formula & symmetry & case & theory & mean atomic volume [A^3/atom] & experiment \\
\hline
cubic zirconium monocarbide & - & - & PBE & 13 & volume 12.98 Å³/atom (298 K, diffraction) \\
elemental silver & - & at 10 GPa & PBEsol & 16 & Ag (Fm-3m) at ambient pressure: volume 16.87 Å³/atom (diffraction) \\
BAl2P2As & I-4m2, tetragonal & - & PET-OMat-S+D3(BJ) (machine-learned potential) & 18 & - \\
half-Heusler NiMgSb & F-43m, cubic & - & LDA & 17 & - \\
rocksalt strontium selenide & - & -1.5% biaxial strain in the (001) plane & PBEsol & 29 & unstrained SrSe (Fm-3m): volume 30.23 Å³/atom (diffraction) \\
ordered Al0.25In0.75Sb & P-43m, cubic & - & LDA & 32 & - \\
TcSi & P213 & - & PBEsol & 13 & - \\
zincblende magnesium selenide & F-43m, cubic & - & PBEsol & 26 & - \\
V2Ta Laves phase & Fd-3m, cubic & - & PBEsol & 15 & volume 15.29 Å³/atom (diffraction) \\
CuNaSi & P63/mmc, hexagonal & - & PBEsol & 20 & - \\
B1 lanthanum monotelluride & - & - & r²SCAN & 34 & volume 33.32 Å³/atom (diffraction) \\
lithium metal & Fm-3m, cubic & - & PET-OMAD-S (machine-learned potential) & 20 & volume 21.35 Å³/atom (diffraction) \\
ZrHf2C3 & P-3m1, trigonal & - & LDA & 12 & - \\
palladium & - & at 15 GPa & r²SCAN & 14 & Pd (Fm-3m) at ambient pressure: volume 14.71 Å³/atom (diffraction) \\
BeZnSe2 & P3m1 & - & PBEsol & 20 & - \\
ordered In0.5Ga0.5N & R3m, rhombohedral & +3% uniaxial strain along [0001] & MACE-MPA-0 (machine-learned potential) & 14 & - \\
WZrGe2 & P-6m2, hexagonal & - & PET-OMat-S (machine-learned potential) & 19 & - \\
boron nitride & P-6m2, hexagonal & at 3 GPa & LDA & 8 & BN (F-43m) at ambient pressure: volume 5.91 Å³/atom (diffraction) \\
zinc-blende InSb & F-43m & - & LAK & 38 & volume 33.98 Å³/atom (diffraction) \\
MoNbN & P3m1, trigonal & - & PET-OMat-S (machine-learned potential) & 13 & - \\
A15 GaMo3 & - & - & PBEsol & 15 & volume 15.05 Å³/atom (35 K, diffraction) \\
CrB-type niobium monoboride & - & - & BLYP & 12 & volume 11.39 Å³/atom (diffraction) \\
CdZnSe2 & R3m & - & PET-OMAD-S (machine-learned potential) & 25 & - \\
3C-silicon carbide & F-43m, cubic & +4.5% uniaxial strain along [111] & LDA & 11 & unstrained SiC (F-43m): volume 10.35 Å³/atom (diffraction) \\
B1 yttrium monosulfide & - & - & PBEsol & 20 & volume 20.65 Å³/atom (diffraction) \\
CABB & Fm-3m, cubic & - & vdW-DF2 & 39 & - \\
PtS & P42/mmc & at 2.5 GPa & PBEsol & 18 & PtS (P42/mmc) at ambient pressure: volume 18.36 Å³/atom (diffraction) \\
L12 Ni3Ge & Pm-3m, cubic & - & PBEsol & 11 & - \\
CsCl-type TlCa & - & - & LDA & 27 & volume 28.47 Å³/atom (diffraction) \\
MoTiGe2 & P4mm, tetragonal & - & PBEsol & 15 & - \\
Nb2TaN3 & P-6m2, hexagonal & - & PET-OMAD-S (machine-learned potential) & 11 & - \\
aluminum nitride & - & -2% biaxial strain in the (0001) plane & PBEsol & 10 & unstrained AlN (P63mc): volume 10.43 Å³/atom (diffraction) \\